DFT results

[M05-2X] ScGaV2O8 (space group P-1): computed smallest direct gap = 7.029 eV
[HSE06] K3ScF6 (space group I4/m): computed smallest direct gap = 8.691 eV
[PET-OMAD-S (machine-learned potential)] Cu2PbAs2 (space group I-42d): formation energy = 0.27 eV per atom
[GGA-PBEsol] CrPd3 (space group I4/mmm), -2.4% biaxial strain in the (001) plane, other dimensions held: energy relative to the unstrained cell = 21.55 meV/atom, mean in-plane stress, positive in tension = -11.13 GPa
[PET-OMAD-S (machine-learned potential)] TiTa2VC4 (space group R3m): bulk modulus = 285 GPa
[LDA] Fe5CoPd2Ni2 (space group P4/mmm), biaxially strained by +2% in the (001) plane: density of states within about 0.2 eV of the Fermi level = 0.994 states/eV per atom, spin polarisation near the Fermi level = -63.47 %, largest spin moment on one atom = 2.777 μB
[HSE06+D3] C6H10Cl4N4Sn (space group P-1), under 1.5 GPa pressure: computed band gap = 2.38 eV
[MS0] Ce2O2Cl5 (space group Cmmm), biaxially strained by -1.5% in the (010) plane (remark: doubtful): density of states within about 0.2 eV of the Fermi level = 0.652 states/eV per atom
[AM05+U] WTiO4 (space group I41md): density of states within about 0.4 eV of the Fermi level = 0.493 states/eV per atom
[rVV10] C6F8O4 (space group P-1), -1.5% uniaxial strain along [100]: computed band gap = 2.92 eV
[PET-OMat-S (machine-learned potential)] Mn4GeTe5 (space group R-3m) (remark: not the ground state): formation energy = -0.08 eV per atom
[r2SCAN+D3(BJ)] C9H5N (space group P-1): lattice constant a = 3.759 Å, lattice constant b = 8.778 Å, lattice constant c = 10.18 Å, density = 1.300 g/cm³, mean distance to the nearest neighbour = 1.147 Å, shortest distance from H to its first shell of neighbours = 1.081 Å
[GGA-PBEsol] Ca3STe2 (space group P-3m1): formation energy = -1.81 eV per atom
[r²SCAN] Hf3Ge2 (space group P4/mbm), under 7.5 GPa pressure: change in volume = -4.760 %
[GGA-PBEsol] Be3HgTe4 (space group P-43m): formation energy = -0.24 eV per atom
[GGA-PBEsol] fluorite TiO2: volume = 9.1 Å³ per atom; vs observed: TiO2 (P42/mnm): volume 10.38 Å³/atom (diffraction)